SrZnO2 (Pna21) by r2SCAN -> bulk-to-shear modulus ratio 4.96, v$_l$ 4.85 km s⁻¹, transverse elastic wave velocity v$_t$ 1.93 km s⁻¹, Debye sound velocity v$_D$ 2.19 km s⁻¹, Debye temperature T$_D$ 261 K, minimum phonon thermal conductivity 0.77 W/(m·K)
FeCoGe4 (No. 65) by r2SCAN -> interband contribution to ε$_2$ at 3 eV 25, interband contribution to ε$_2$ at 5 eV 12
alpha-PbO2-type GeO2 (Pbcn) by r2SCAN -> modulus of rigidity (G) 148 GPa, E 375 GPa, Poisson's coefficient ν 0.26, theoretical density 6.35 g/cm^3, hydrostatic bulk modulus 262 GPa, universal elastic anisotropy index 0.09 [experiment: bulk modulus = 256 GPa (powder, diamond-anvil X-ray diffraction); GeO2 (amorphous): shear modulus = 18 GPa, Young's modulus = 43 GPa; GeO2 (amorphous, vitreous): Poisson's ratio = 0.197 (298 K); GeO2 (phase not stated): density = 4.25 g/cm³]
triclinic VWO$_4$ (P$\bar{1}$, #2) by r2SCAN+U shifted to the HSE06 gap -> refractive index n (λ → ∞) 2.60, high-frequency dielectric constant ε$_∞$ 6.78, 589 nm refractive index 2.52, Δn(λ → ∞) 0.226, birefringence at a wavelength of 589 nm 0.581, direct-transition absorption onset at α = 1 × 10⁴ cm⁻¹ 1.37 eV
rhombohedral K$_2$LiRh$_3$F$_{12}$ (R$\bar{3}$m, #166) by r2SCAN -> hole effective mass in the ab plane 6.7 m0, effective mass of holes in the c direction 33 m0
monoclinic NHS$_2$O$_4$F$_2$ (P2$_1$, #4) by r2SCAN+rVV10 -> V$_{zz}$(N) -11.4 ×10²¹ V/m², asymmetry parameter η of the N EFG tensor 0.43, N quadrupolar coupling magnitude 5.63 MHz, highest zero-field quadrupole resonance frequency of the N nuclei 4.83 MHz, V$_{zz}$(H) 3.00 ×10²¹ V/m², asymmetry parameter η of the H EFG tensor 0.23
triclinic CuRuF$_6$ (P$\bar{1}$, #2) by r2SCAN -> magnetisation μ$_{0M}$ 0.35 T
tetragonal MgIn$_2$Sn (P4/mmm, #123) by r2SCAN -> average Bader charge of Mg 1.45 e, average Bader charge of In -0.29 e, average Bader charge of Sn -0.88 e
Ca2TeI2 (P-3m1) by HSE06 -> calculated smallest valence-to-conduction band separation at the same k-point 4.12 eV, calculated electronic band gap E$_g$ with SOC included 3.04 eV, calculated direct band gap with SOC 3.99 eV
Er12Re5C15 (P-62m) by r2SCAN -> ρλ product along the least favorable axis 66.6 ×10⁻¹⁶ Ω m², current spin polarization 23 %
monoclinic Hf$_2$Te$_3$ (C2/m, #12) by r2SCAN+rVV10 -> lightness in the CIE L*a*b* color space 68, CIE a* 1, b* (CIELAB color) 3, CIELAB chroma C* 3
monoclinic TlHgMnCl$_5$ (C2/c, #15) by r2SCAN+U+rVV10 -> calculated bandgap 2.38 eV
tetragonal SrPt$_2$CuGa (I$\bar{4}$m2, #119) by r2SCAN -> compression modulus 107 GPa
C12H24Al2F12N24Zn3 (R-3) by r2SCAN+rVV10 shifted to the HSE06 gap -> refractive index n (λ → ∞) 1.59, high-frequency dielectric constant ε$_∞$ 2.54, 589 nm refractive index 1.61, Δn(λ → ∞) 0.103, birefringence at a wavelength of 589 nm 0.108, ν$_d$ 43
tetragonal LaFe$_4$Ge$_6$ (I$\bar{4}$2m, #121) by r2SCAN -> V$_{zz}$(La) 11.7 ×10²¹ V/m², asymmetry parameter η of the La EFG tensor 0.16, La quadrupolar coupling magnitude 58.2 MHz, highest zero-field quadrupole resonance frequency of the La nuclei 12.4 MHz, V$_{zz}$(Fe) -4.54 ×10²¹ V/m², asymmetry parameter η of the Fe EFG tensor 0.57
SrZnAl2 (Cmcm) by r2SCAN -> optical absorption per unit volume of a small spherical particle in water between 400 and 700 nm 12 μm²/μm³, optical absorption per unit volume of a small spherical particle in water between 700 and 1350 nm 5.7 μm²/μm³